RbScGaF7 (No. 38), +2.4% [001] uniaxial strain
functional: HSE06
V/N: 14 Å³ per atom

rock salt MgS
functional: PBEsol
V/N: 17 Å³ per atom
measured: volume 17.61 Å³/atom (diffraction)

Sr2CrO3H (No. 71)
functional: HSE12s
remark: not the ground state
V/N: 13 Å³ per atom

MnFeNi4Ga2 (No. 123)
functional: r2SCAN
V/N: 12 Å³ per atom

CuBr (P63mc), at 3 GPa
functional: PBEsol
V/N: 21 Å³ per atom
measured: CuBr (P63mc) at ambient pressure: volume 23.77 Å³/atom (diffraction)

Ta8Cr (No. 139)
functional: HSE06
V/N: 17 Å³ per atom

ZrTe5 (No. 63)
functional: MACE-MPA-0+D3(BJ) (machine-learned potential)
V/N: 33 Å³ per atom

Pd7Pb (No. 225), under 2 GPa
functional: HSE06
V/N: 16 Å³ per atom

Fe4Ti3Si (No. 229), under 10 GPa
functional: mBEEF
V/N: 11 Å³ per atom

RbKMgSnTe4 (No. 93)
functional: MACE-MPA-0 (machine-learned potential)
V/N: 36 Å³ per atom

Y2SnTe4 (No. 8), under 2 GPa
functional: r2SCAN
V/N: 33 Å³ per atom

BaTa2O6 (C2/m)
functional: HSE06
V/N: 16 Å³ per atom

MgCdCu3Sn (No. 186)
functional: r2SCAN
V/N: 16 Å³ per atom

KGdSeS (P2/m)
functional: r2SCAN0
V/N: 28 Å³ per atom

MoGa2 (No. 180)
functional: r2SCAN
V/N: 18 Å³ per atom

Nb8Fe (No. 69), under 4 GPa
functional: HSE06
V/N: 17 Å³ per atom

RhPd3 (No. 65)
functional: HSE06
V/N: 15 Å³ per atom

C2Cl3N (No. 14), under 1.5 GPa
functional: r2SCAN+D3(BJ)
V/N: 19 Å³ per atom

Co6NiTa2V2 (No. 156)
functional: PBEsol
V/N: 12 Å³ per atom

Cr3NiN (No. 115)
functional: r2SCAN
V/N: 10 Å³ per atom

Ag12In3Sn (No. 123)
functional: vdW-DF
V/N: 21 Å³ per atom

TaMoRuCo5 (No. 25)
functional: PBEsol
V/N: 12 Å³ per atom

NbWRu2Co2 (No. 44)
functional: SevenNet-0 (machine-learned potential)
V/N: 14 Å³ per atom

K2PbCd2Te4 (No. 12)
functional: r2SCAN
V/N: 36 Å³ per atom